Hf5TlPbB8 [P3m1] / r2SCAN / mean atomic volume 12.8 A^3/atom
BaCa10Y2Hf16Cu6Te12Se [P4/mmm] / r2SCAN / mean atomic volume 26.1 A^3/atom
NaBe₆Sc₄Si₁₂O₃₆ [P6/m, No. 175] / r2SCAN / mean atomic volume 12.3 A^3/atom
FeNiB [P4/mbm, No. 127] / r2SCAN / mean atomic volume 8.9 A^3/atom
La₂SiON₂Cl₂ [I-4, No. 82] / r2SCAN / mean atomic volume 18.7 A^3/atom
MoIr₂ [Cmcm, No. 63] / r2SCAN / mean atomic volume 14.5 A^3/atom
CaMnO3 [Pnma] / HSE06 / mean atomic volume 10.2 A^3/atom
HfZr₃Se₂ [P4mm, No. 99] / r2SCAN / mean atomic volume 21.5 A^3/atom
Si₃O₃N₂ [Cmc2₁, No. 36] / r2SCAN / mean atomic volume 12.0 A^3/atom
Bi₁₂HfO₂₀ [I23, No. 197] / r2SCAN / mean atomic volume 16.4 A^3/atom
thortveitite-type Mg₂P₂O₇, spin-restricted / r2SCAN+U / mean atomic volume 10.7 A^3/atom [experimental value: Mg2P2O7 (C2/m): volume 10.69 Å³/atom (diffraction)]
W2Al [P4/nmm] / r2SCAN / mean atomic volume 15.5 A^3/atom
KSbO₃ [Pm-3m, No. 221] / r2SCAN+rVV10 / mean atomic volume 12.3 A^3/atom [experimental value: KSbO3 (R-3): volume 15.11 Å³/atom (diffraction)]
α-quartz GeO2 [P3121] / r2SCAN / mean atomic volume 13.6 A^3/atom [experimental value: volume 13.53 Å³/atom (diffraction)]
Bi₃Ge₅BTeO₁₈ [P1, No. 1] / r2SCANh / mean atomic volume 14.2 A^3/atom
Li₈Sr₃Ca₃Si₄N₁₂ [P2, No. 3] / r2SCAN / mean atomic volume 11.6 A^3/atom
Fr₃Ga₁₃As₁₀ [Pm-3, No. 200], spin-restricted / r2SCAN+rVV10 / mean atomic volume 24.4 A^3/atom
ScNi4As2 [R-3m] / r2SCAN / mean atomic volume 13.4 A^3/atom
BaLaAuZnSi₂ [P3m1, No. 156] / r2SCAN / mean atomic volume 25.0 A^3/atom
CaY4W2O12 [C2/m] / r2SCAN / mean atomic volume 13.4 A^3/atom
Re₂Au₄Al₂Si [I4/mmm, No. 139] / r2SCAN / mean atomic volume 15.3 A^3/atom
ZrVGe [P4/nmm, No. 129] / r2SCAN / mean atomic volume 17.0 A^3/atom
YBiTe₃ [R-3, No. 148] / r2SCAN+rVV10 / mean atomic volume 36.4 A^3/atom
Pd₂Cu₁₀AgAu₁₁ [P4/mmm, No. 123] / r2SCAN / mean atomic volume 14.8 A^3/atom
YSF [P6₃/mmc, No. 194] / r2SCAN / mean atomic volume 19.8 A^3/atom [experimental value: volume 19.75 Å³/atom (diffraction)]
Y₂PdGa [Imma, No. 74] / r2SCAN / mean atomic volume 23.2 A^3/atom
KBa₇Bi₂SbTe₃ [P1, No. 1] / r2SCAN+rVV10 / mean atomic volume 41.1 A^3/atom
ScAlN₂ [Pna2₁, No. 33] / r2SCAN+rVV10 / mean atomic volume 12.1 A^3/atom
NaSr₂Zr₄Zn₁₂ [R3m, No. 160] / r2SCAN+rVV10 / mean atomic volume 20.8 A^3/atom
Bi11CmGe12Te36 [P321] / r2SCAN+rVV10 / mean atomic volume 34.1 A^3/atom
Hf₄Tl₂GaN₂ [P-6m2, No. 187] / r2SCAN / mean atomic volume 17.5 A^3/atom
Ta₂Pt₃Se₄S₄ [Pbam, No. 55] / r2SCAN+rVV10 / mean atomic volume 20.8 A^3/atom